DFT results

DFT-PBE gives a (110)-oriented surface of Hf2Pd in I4/mmm (slab thickness = 9.2 Å) a DOS within ~0.2 eV of EF of 0.811 states/eV per atom.
DFT (r2SCAN) predicts that a (111)-oriented surface of Rb2OsBr6 in Fm-3m (slab thickness = 11.9 Å) has a DOS within ~0.2 eV of EF of 0.481 states/eV per atom, a spin polarisation near the Fermi level of -100 % and a highest spin moment of any atom of 1.247 μ_B.
PBE+D3(BJ) predicts that an isolated sheet of SbNbSe4 in P2/m (1 monolayer) has a work function φ of 5.3 eV.
PET-OMAD-S (machine-learned potential) predicts that TaNb5N6 in P-62m has a ΔHf of -1.3 eV/atom.
SevenNet-l3i5 (machine-learned potential) predicts that Sn substituting for Al in InAlTe3 in R-3 (1 in 6) has a substitutional energy of 0.6 eV.
DFT-PBEsol gives ordered Ge0.5SiSn0.5C in P3m1 a compression modulus of 118 GPa.
PET-OMat-S (machine-learned potential) gives a (010)-oriented surface of Sc3In2GaN6 in C2/m (slab thickness = 4.8 Å) a surface energy σ of 1.9 J/m^2.
DFT-PBEsol gives the (100) surface of PdSeS in Pca21 (5.8 Å film) an ionisation energy of 5.4 eV.
DFT (r2SCAN) gives a (0001)-oriented surface of Ga in R-3m (slab thickness = 18.4 Å) a DOS within ~0.2 eV of EF of 0.369 states/eV per atom.
DFT (r2SCAN) gives the (11-20) surface of CoCu in R-3m (7.5 Å film) a computed energy gap of 0.0 eV.
vdW-DF-cx predicts that the (10-10) surface of Ag2In3 in P-3m1 (8.1 Å film) has a work function φ of 4.0 eV.
DFT-PBEsol predicts that an isolated sheet of ZrCl2 has an ionisation energy of 4.0 eV.
DFT-PBEsol predicts that a substitutional tin impurity in fcc Co (1 out of 27) (remark: doubtful) has a substitutional energy of 0.4 eV.
HSE06@PBE gives an isolated sheet of ordered Hf0.5Zr0.5S2 in C2/m (2 monolayers) an ionisation energy of 6.9 eV.
SevenNet-0 (machine-learned potential) gives gallium-site aluminum (site 2 of 4) in Ga7P6As in Cm (1 out of 14) a substitutional energy of -0.5 eV.
PBE+D3(BJ) gives an isolated sheet of MoReS4 in Pm (1 monolayer) a work function φ of 4.5 eV.
DFT-PBEsol predicts that the (100) surface of InGaP2 in Pmn21 (6.0 Å film) has a computed minimum vertical band gap of 0.607 eV. In the lab, bulk Ga0.5In0.5P (alloy, F-43m) shows a band gap of 1.9 eV (298 K, direct, random alloy (disordered Ga/In)).
DFT-PBEsol gives the (100) surface of Cu2Sb-type MnAlGe in P4/nmm (9.6 Å film) a DOS within ~0.2 eV of EF of 0.570 states/eV per atom, a spin polarisation near the Fermi level of -14.97 % and a highest spin moment of any atom of 2.582 μ_B.
DFT-PBE predicts that ilmenite-type LiNbO3 in R-3 has a V/N of 11 Å^3/atom. In experiments on it, the volume is 11.26 Å³/atom (diffraction).
SevenNet-l3i5 (machine-learned potential) predicts that a (11-20)-oriented surface of hcp Ir in P63/mmc (slab thickness = 4.1 Å) has a surface energy σ of 2.7 J/m^2.
DFT-PBEsol gives a (11-20)-oriented surface of ordered In0.25Al0.75N in P3m1 (slab thickness = 4.8 Å) an ionisation energy of 5.3 eV.
HSE06@PBE gives a (001)-oriented surface of monoclinic MgWO4 (slab thickness = 10.0 Å) a computed energy gap of 5.4 eV. In the lab, bulk MgWO4 (wolframite, P2/c) shows a band gap of 4.06 eV (direct, optical absorption).
PBE+D3(BJ) predicts that BiSbTe3 in R3m has an a of 4.329 Å, a lattice constant c of 30.10 Å, a crystallographic density Dx of 7.278 g/cm3, an average nearest-neighbor distance of 3.062 Å and a mean interlayer spacing ⟨d⟩ of 10.03 Å.
PBE+D3 gives oxygen-site nitrogen (site 4 of 4) in PbGe2SiO8 in C2 (6.25% N substitution) a cell spin magnetic moment of 1 μ_B and a highest spin moment of any atom of 1.000 μ_B.